Simulation summary

L12 FePd3 by MVS => density of states within about 0.2 eV of the Fermi level 0.516 states/eV per atom, spin polarisation near the Fermi level -46.21 %, largest spin moment on one atom 3.533 μB [measured: ordered moment = 2.73 μB (ordered AuCu3 type, for Fe)]
Co4Si (I4/m, no. 87), uniaxial [001] strain of -1% by BEEF-vdW => density of states within about 0.2 eV of the Fermi level 1.306 states/eV per atom, spin polarisation near the Fermi level -61.51 %, largest spin moment on one atom 1.241 μB